Simulation summary

| Formula | Space group | Case | Method | Remark | Result | observed |
|---|---|---|---|---|---|---|
| Cs2RbAgI4 | I-42m | - | r²SCAN+rVV10 | - | ΔEf -1.37 eV per atom | - |
| aluminum oxide chloride | #59 | - | r2SCAN | - | ΔEf -2.64 eV per atom | formation enthalpy -794.8 kJ/mol (powder, 298 K, solution calorimetry) |
| AgAuCl2F2 | #14 | - | optB86b-vdW | - | calculated E_gap 0.12 eV | - |
| CsBiP2S6 | #2 | - | HSE06 | - | calculated E_gap 3.12 eV | - |
| KCr3F9 | #15 | - | r²SCAN+U | - | largest site-resolved magnetic moment 3.12 μ_B; saturation magnetization 0.00 T; energy of the lowest non-ferromagnetic order relative to the ferromagnetic state -6 meV per magnetic atom | - |
| MgS | P63mc | - | r²SCANh | - | calculated smallest direct gap 4.73 eV; calculated density 2.07 g cm⁻³ | MgS (Fm-3m): density 2.68 g/cm³ (pycnometry) |
| BiAuTe2 | #166 | - | r²SCAN+rVV10 | - | shear elastic modulus 16 GPa; tensile modulus 45 GPa | - |
| Cu2TiO3 | #12 | - | HSE06 | - | atomic volume 12.4 A^3/atom | - |
| palladium trichloride | #167 | - | r²SCAN+rVV10 | - | calculated density 4.23 g cm⁻³; cohesive energy of the solid 2.70 eV per atom; N(EF) 0.144 per eV per atom | - |
| Cs3SbS4 | Cmc21 | - | r²SCAN+rVV10 | - | total magnetic moment per atom 0.00 μ_B/atom | - |
| RbNaCdSe2 | #62 | - | r²SCAN+rVV10 | - | ΔEf -1.13 eV per atom | - |
| GdPt4Pb | F-43m | - | r2SCAN | - | calculated density 16.85 g cm⁻³; ΔE vs. competing phases 27 meV atom⁻¹; cohesive energy of the solid 5.67 eV per atom; N(EF) 0.64 per eV per atom | - |
| Cu2MoSe4 | #121 | - | optB86b-vdW | - | total magnetic moment per atom 0.00 μ_B/atom | - |
| α-platinum(IV) oxide | #164 | - | HSE06+D3 | - | calculated smallest direct gap 3.75 eV; calculated density 11.12 g cm⁻³; ΔE vs. competing phases 84 meV atom⁻¹ | density 10.2 g/cm³ |
| NaBe2(BO3)F2 | P321 | - | r2SCAN | - | calculated density 2.26 g cm⁻³; cohesive energy of the solid 5.73 eV per atom | - |
| PrPt5 | #191 | - | PBE | - | ΔEf -0.70 eV per atom | - |
| RbGaCr2O8 | #12 | - | r2SCAN | - | calculated density 3.44 g cm⁻³; ΔE vs. competing phases -34 meV atom⁻¹; cohesive energy of the solid 4.74 eV per atom | - |
| PbPdF4 | #140 | start: r²SCAN | GW (G₀W₀@r²SCAN) | - | calculated E_gap 3.93 eV | - |
| Li5Co3As4 | P-42m | double counting: fixed, kelvin: 600 | PBEsol+DMFT at 600 K with a fixed double counting, paramagnetic | - | paramagnetic DMFT band gap 0.0 eV; DFT+DMFT mass enhancement factor 1.5; coefficient of the T-linear electronic heat capacity per formula unit in DMFT 38.6 mJ/(mol K²); DMFT long-time local moment along one axis in the paramagnetic state, maximum over sites 0.4 μ_B; largest equal-time local moment along one axis in DMFT 1.49 μ_B | - |
| CaSm2BeO5 | #62 | - | HSE06 | - | atomic volume 11.6 A^3/atom | - |
| NbBe2 | #227 | - | r2SCAN | - | calculated E_gap 0.00 eV | band gap 0 eV (cubic, a metal, no gap) |
| SbTeBr | #62 | - | r²SCAN+rVV10 | - | calculated density 5.56 g cm⁻³; ΔE vs. competing phases 10 meV atom⁻¹; cohesive energy of the solid 2.64 eV per atom | - |
| BaMoO3 | #225 | - | r²SCAN+U | - | ΔEf -2.63 eV per atom | BaMoO3 (Pm-3m): formation enthalpy -1227 kJ/mol (give or take 0.031, at 298 K, by bomb calorimetry and emf) |
| RbInSn2Se6 | #1 | - | r2SCAN | - | total magnetic moment per atom 0.00 μ_B/atom | - |
| beryllium arsenide | #194 | - | r²SCAN+rVV10 | - | ΔEf -0.08 eV per atom | - |
| La2CCl2 | #166 | - | r²SCAN+rVV10 | - | total magnetic moment per atom 0.00 μ_B/atom | - |
| Cs4NiO2Cl3 | #11 | - | r²SCAN+U | the magnetic order is undecided | largest site-resolved magnetic moment 0.81 μ_B; saturation magnetization 0.03 T; energy of the lowest non-ferromagnetic order relative to the ferromagnetic state 0.0 meV per magnetic atom | - |
| Ni4BeB | #124 | - | r2SCAN | - | compression modulus 230 GPa | - |
| PNH3Br3 | #2 | - | r²SCAN+D4 | - | total magnetic moment per atom 0.00 μ_B/atom | - |
| Cs2InSbI6 | #12 | - | r2SCAN | - | calculated density 4.37 g cm⁻³; ΔE vs. competing phases 62 meV atom⁻¹; cohesive energy of the solid 2.39 eV per atom | - |
| Ge4TeSe3 | R-3m | - | r²SCAN+rVV10 | - | calculated density 5.44 g cm⁻³; ΔE vs. competing phases 8 meV atom⁻¹; cohesive energy of the solid 3.55 eV per atom | - |
| Cs2RaCaI6 | #14 | - | HSE06 | - | calculated E_gap 4.99 eV | - |